{"formula": "SeTeZr", "case": "2D slab, -2% in-plane uniaxial strain perpendicular to the shortest lattice vector", "xc": "DFT-LDA", "remark": "doubtful", "work function [eV]": 5.11}
{"formula": "GaB4P4As", "sg": "R3m", "xc": "SevenNet-0 (machine-learned potential)", "volume [Å³/atom]": 13.6}
{"formula": "Ga3V3N8", "sg": "P-6", "xc": "DFT-LDA", "calculated smallest direct gap [eV]": 0.703}
{"formula": "ordered Hf0.4Ti0.6N", "sg": "No. 166", "case": "uniaxial strain ε = -1.5% along [0001]", "xc": "r2SCAN meta-GGA", "density of states within about 0.2 eV of the Fermi level [states/eV per atom]": 0.387}
{"formula": "platinum vanadium silicide (PtVSi)", "sg": "No. 216", "xc": "PET-OMat-S (machine-learned potential)", "volume [Å³/atom]": 15.9}
{"formula": "rubidium bismuth arsenide (Rb6BiAs)", "sg": "No. 123", "xc": "DFT (PBE)", "bulk modulus [GPa]": 10}
{"formula": "EuCo3Ag2 intermetallic", "sg": "No. 191", "xc": "DFT (PBEsol)", "largest spin moment on one atom [μB]": 6.351}
{"formula": "barium titanium tin oxide (Ba3Ti2SnO9)", "sg": "No. 35", "xc": "rigid-ion Morse (force field)", "remark": "doubtful", "volume [Å³/atom]": 13.2}
{"formula": "zirconium tantalum fluoride (ZrTaF6)", "sg": "No. 225", "xc": "DFT (PBE)", "energy of formation [eV/atom]": -2.86}
{"formula": "cubic O3PbTi", "xc": "DFT (PBEsol)", "volume [Å³/atom]": 12.0, "measured": "O3PbTi (P4mm): volume 12.63 Å³/atom (diffraction)"}
{"formula": "Ca2TiSnO6", "sg": "P4/mmm", "xc": "LDA+U", "calculated smallest direct gap [eV]": 2.948}
{"formula": "indium iodide (InI)", "case": "2D slab", "xc": "DFT (PBEsol)", "electron affinity [eV]": 2.87}
{"formula": "L12 FePd3", "case": "under biaxial strain of +2.4% in the (110) plane", "xc": "DFT (PBE)", "volume [Å³/atom]": 15.2}
{"formula": "lithium copper antimonide (Li2CuSb)", "sg": "No. 216", "case": "under biaxial strain of +2% in the (001) plane", "xc": "DFT (PBEsol)", "density [g/cm³]": 5.314, "mean distance to the nearest neighbour [Å]": 2.725, "shortest distance from Li to its first shell of neighbours [Å]": 2.725, "longest distance from Li to its first shell of neighbours [Å]": 2.725, "strain normal to the (001) plane [%]": -2.166}
{"formula": "CsCl-type ITl", "sg": "No. 221", "xc": "DFT (PBEsol)", "lattice constant a [Å]": 4.129, "density [g/cm³]": 7.814, "mean distance to the nearest neighbour [Å]": 3.576, "measured": "a = 4.2 Å (cP2), density 7.45 g/cm³ (red cubic)"}
{"formula": "As3Cd2I", "sg": "No. 15", "case": "+4.5% biaxial (001) strain at constant perpendicular cell length", "xc": "r2SCAN+D3(BJ)-ATM", "calculated band gap [eV]": 0.95}
{"formula": "FeCoCuPb intermetallic", "sg": "No. 216", "xc": "MACE-MPA-0 (machine-learned potential)", "volume [Å³/atom]": 14.7}
{"formula": "ordered PtSi0.25Ge0.75", "sg": "No. 6", "xc": "DFT (PBE)", "density of states within about 0.2 eV of the Fermi level [states/eV per atom]": 0.458}
{"formula": "ZrN", "sg": "P63/mmc", "case": "started as NiAs type", "xc": "LAK", "density of states within about 0.4 eV of the Fermi level [states/eV per atom]": 0.318}
{"formula": "tungsten chromium oxide (WCr3O8)", "sg": "No. 6", "xc": "DFT (PBE)", "shortest distance from O to its first shell of neighbours [Å]": 1.846, "longest distance from O to its first shell of neighbours [Å]": 2.100}
{"formula": "niobium gallium carbide (NbGaC2)", "sg": "No. 164", "xc": "DFT (PBEsol)", "density [g/cm³]": 6.072, "mean distance to the nearest neighbour [Å]": 2.045, "lattice constant a [Å]": 3.513, "lattice constant c [Å]": 9.549, "mean distance from the Ga site to its 5 nearest neighbours [Å]": 2.246}
{"formula": "lithium aluminum telluride (LiAlTe2)", "sg": "No. 38", "xc": "PBE+D3(BJ)", "lattice constant a [Å]": 3.848, "lattice constant b [Å]": 3.786, "lattice constant c [Å]": 13.82, "density [g/cm³]": 4.768, "mean distance to the nearest neighbour [Å]": 2.710}
{"formula": "cadmium copper zinc oxide (CdCu2ZnO4)", "sg": "No. 25", "xc": "MACE-MPA-0 (machine-learned potential)", "volume [Å³/atom]": 10.9}
{"formula": "antiperovskite CGaNi3", "xc": "DFT (PBEsol)", "energy of formation [eV/atom]": -0.13}
{"formula": "Ta2O5", "sg": "Cmmm", "xc": "r2SCAN meta-GGA", "energy of formation [eV/atom]": -3.10, "measured": "Ta2O5 (β): formation enthalpy -489 kcal/mol (powder, 298.15 K, combustion bomb calorimetry)"}
{"formula": "yttrium cadmium indium oxide (YCdInO4)", "sg": "No. 160", "xc": "DFT-LDA", "density [g/cm³]": 6.168, "mean distance to the nearest neighbour [Å]": 2.163, "lattice constant a [Å]": 3.573, "lattice constant c [Å]": 27.77, "mean distance from the Y site to its 5 nearest neighbours [Å]": 2.135}
{"formula": "hafnium titanium tantalum silicide (HfTi2TaSi4)", "sg": "No. 47", "xc": "MACE-MPA-0 (machine-learned potential)", "remark": "without LO-TO splitting", "top optical phonon [cm-1]": 371}
{"formula": "Hf2Mo2CN", "sg": "Cmmm", "case": "+3% biaxial strain in the (010) plane", "xc": "DFT (PBEsol)", "density of states within about 0.2 eV of the Fermi level [states/eV per atom]": 0.658, "energy relative to the unstrained cell [meV/atom]": 34.64, "mean in-plane stress, positive in tension [GPa]": 13.00}
{"formula": "lithium silver germanide (LiAg5Ge2)", "sg": "No. 6", "xc": "DFT (PBEsol)", "energy of formation [eV/atom]": -0.05}
{"formula": "CN2NbTa2", "sg": "No. 46", "xc": "PET-OMat-S (machine-learned potential)", "shear modulus (Hill average) [GPa]": 168.1, "Young's modulus (Hill average) [GPa]": 422.9, "highest zone-centre vibration of the computed cell [cm⁻¹]": 770.9, "energy relative to the Amm2 order [meV/atom]": -2.775}
{"formula": "RuPdNi2Ge4", "sg": "Pm", "xc": "DFT-LDA", "volume [Å³/atom]": 14.0}
{"formula": "defect chalcopyrite Ga2HgS4", "case": "under biaxial strain of +0.5% in the (001) plane", "xc": "DFT (PBEsol)", "lowest optical phonon at the zone centre (negative if imaginary) [cm⁻¹]": 58.45, "mean electronic relative permittivity": 6.898, "long-wavelength refractive index (mean over directions)": 2.626, "measured": "unstrained Ga2HgS4 (I-4): refractive index 2.5349 (at 632.8 nm, along c, 298 K)"}